Formula & Space group & Case & Functional & Remark & Result & expt. \\
\hline
TiNi6Ge6 & P6/mmm & - & DFT-PBEsol & - & density of states within about 0.4 eV of the Fermi energy 0.638 states/eV per atom; spin polarization near the Fermi level -0.61 %; Voigt–Reuss–Hill shear modulus 77.16 GPa; VRH Young's modulus 201.3 GPa; elastic stiffness constant C$_{11}$ 250.2 GPa; elastic stiffness constant C$_{12}$ 117.1 GPa & - \\
Al$_5$MoNiTi & #25 & - & DFT (LDA) & - & heat of formation -0.36 eV/atom & - \\
BiGaIn$_6$ & #123 & (100)-plane biaxial strain: -3% & MACE-MPA-0 (machine-learned potential) & - & E$_{strain}$ 0.810 meV atom⁻¹; average in-plane stress (σ$_{xx}$ + σ$_{yy}$)/2 (tensile > 0) -0.235 GPa & - \\
chloroform & #173 & external pressure of 3 GPa & DFT (LDA) & - & cell volume per atom 15.6 Å^3/atom & - \\
TiGe3 & Cmcm & - & AM05 & doubtful: it includes the strain energy of another functional's geometry & heat of formation -0.30 eV/atom & - \\
Cu$_2$PbS$_4$Zn & #40 & - & PET-MAD-S 1.6 (machine-learned potential) & - & heat of formation -0.45 eV/atom & - \\
CdCs$_4$Ge$_2$Zn & #12 & - & hybrid DFT (HSE06) & - & calculated smallest valence-to-conduction band gap at the same k-point 0.826 eV & - \\
CuSe$_6$Y$_3$ & #2 & +3% uniaxial deformation along [001], cell otherwise fixed & hybrid DFT (HSE06) & - & E$_{strain}$ 6.173 meV atom⁻¹; uniaxial tensile stress (negative in compression) 2.544 GPa & - \\
CoCrO$_6$Y$_2$ & #148 & at the lattice parameters of La$_2$CoCrO$_6$ & DFT-PBEsol & - & mean nearest-neighbour distance 2.009 angstrom; mean distance between the yttrium site and the 9 closest atoms 2.556 angstrom & - \\
Au$_4$Ca$_2$GaZn$_3$ & #115 & - & DFT (r2SCAN) & - & cell volume per atom 20.0 Å^3/atom & - \\
tetragonal lead titanium oxide & - & - & r2SCAN+SOC & - & cell volume per atom 13.3 Å^3/atom & volume = 12.68 Å³/atom (298 K, diffraction) \\
ordered Ta$_{2.5}$Nb$_{1.5}$N$_3$ & #12 & - & PET-OMat-S (machine-learned potential) & - & cell volume per atom 12.1 Å^3/atom & - \\
AuBiSr & #187 & - & PET-MAD-S 1.6 (machine-learned potential) & - & incompressibility 47 GPa & - \\
Hf2ScN & P63/mmc & -3% biaxial strain in the (10-10) plane & DFT-PBEsol & - & density of states within about 0.2 eV of the Fermi energy 0.989 states/eV per atom; E$_{strain}$ 27.94 meV atom⁻¹; average in-plane stress (σ$_{xx}$ + σ$_{yy}$)/2 (tensile > 0) -9.073 GPa & - \\
C$_2$SiTa & #156 & +1.6% (0001) biaxial strain, out-of-plane dimension fixed & DFT (r2SCAN) & - & mean nearest-neighbour distance 1.979 angstrom; min. Ta–1NN distance 2.051 angstrom; longest Ta bond length in the first coordination shell 2.224 angstrom & - \\
CrSCl & P3m1 & at 6 GPa & rev-vdW-DF2 & - & relative volume change -11.35 % & - \\